Computed values

Formula & Space group & Functional & Result & lab value \\
\hline
Te5O12F6 & P-3 & HSE06+D3 & calculated least direct gap 3.64 eV; density 5.66 g/cm³; energy above competing phases 11 meV/atom & - \\
BiICl2 & C2/m & HSE06 & calculated least direct gap 3.34 eV & - \\
cubic perovskite LiSrF3 & - & HSE06 & calculated least direct gap 9.55 eV & - \\
CsCaPO4 & R3 & r2SCAN+rVV10 & calculated least direct gap 4.65 eV & - \\
WO3 & No. 185 & HSE06 & calculated least direct gap 3.23 eV & WO3 (P21/c): smallest direct gap 3.5 eV (direct optical gap, photoelectrochemical) \\
PbHfO4 & No. 7 & HSE06 & calculated least direct gap 2.85 eV & - \\
Na2CoIrS4 & P2/m & HSE06 & calculated least direct gap 1.55 eV & - \\
Tl3VSe4 & I-43m & HSE06 & calculated least direct gap 2.30 eV & - \\
Ag2MgF4 & No. 139 & HSE06 & calculated least direct gap 3.76 eV & - \\
PbMg2SnO6 & No. 148 & HSE06 & calculated least direct gap 3.21 eV & - \\
SiSeS & No. 24 & HSE06 & calculated least direct gap 3.49 eV & - \\
InAlS3 & No. 36 & HSE06 & calculated least direct gap 3.18 eV; density 3.25 g/cm³; energy above competing phases 13 meV/atom & - \\
PbO2 & Pnma & r²SCAN & calculated least direct gap 0.26 eV & - \\
Sr11Te9Cl4 & No. 166 & HSE06 & calculated least direct gap 3.38 eV & - \\
HgInIO6 & No. 150 & HSE06+D3 & calculated least direct gap 1.86 eV; density 7.67 g/cm³; energy above competing phases -45 meV/atom & - \\
aluminate sodalite Cd4Al6O12Te & - & r²SCAN & calculated least direct gap 3.15 eV & - \\
Cs2SiTeSe2 & No. 12 & HSE06 & calculated least direct gap 2.34 eV & - \\
Tl3BS3 & No. 160 & HSE06 & calculated least direct gap 1.50 eV & - \\
Ag2Re3Se6 & No. 15 & HSE06 & calculated least direct gap 1.79 eV & - \\
C11H9O10 & R3 & r²SCAN & calculated least direct gap 4.69 eV & - \\
UTiO5 & No. 17 & HSE06 & calculated least direct gap 2.38 eV & - \\
half-Heusler TiNiSn & - & HSE06 & calculated least direct gap 1.59 eV & - \\
scotlandite (PbSO3) & - & HSE06 & calculated least direct gap 4.51 eV & - \\
LiAl3B2O8 & No. 26 & r²SCAN & calculated least direct gap 7.50 eV & - \\
PbHfO3 & No. 87 & HSE06 & calculated least direct gap 3.42 eV & PbHfO3 (perovskite, Pbam): band gap 3.4 eV (optical measurement) \\
spinel CdAl2S4 & - & r²SCAN & calculated least direct gap 3.02 eV & CdAl2S4 (tetragonal, I-4): band gap 4.2 eV (approximate) \\
TlCuSc2Se4 & No. 160 & r2SCANh & calculated least direct gap 1.84 eV; density 5.94 g/cm³ & - \\
TlBiO2 & No. 82 & HSE06 & calculated least direct gap 2.96 eV & - \\
La2CrH6 & No. 225 & HSE06 & calculated least direct gap 0.88 eV & - \\
CaYOF3 & No. 129 & HSE06 & calculated least direct gap 6.67 eV & - \\
KLiO & No. 64 & r2SCAN+rVV10 & calculated least direct gap 3.32 eV & - \\
Ba2P7I & P21/m & HSE06 & calculated least direct gap 1.92 eV & - \\